* Al6Se5S [P3m1]: r2SCAN+D4 theoretical band gap 1.58 eV
* Sn2CoLi4S7 [C2, No. 5]: PBEsol+DMFT largest lasting moment of a d shell in the paramagnet 2.798 μB, largest instantaneous moment of a d shell 2.841 μB
* CuMoNbTi [Pmmm, No. 47], +1.5% biaxial strain in the (001) plane: r²SCAN volume 15.8 Å³/atom
* C5H6N2O4 [P-1, No. 2], at 3 GPa: r2SCAN+D3(BJ) volume 8.1 Å³/atom [experiment: C5H6N2O4 (P-1) at ambient pressure: volume = 9.88 Å³/atom (293 K, diffraction)]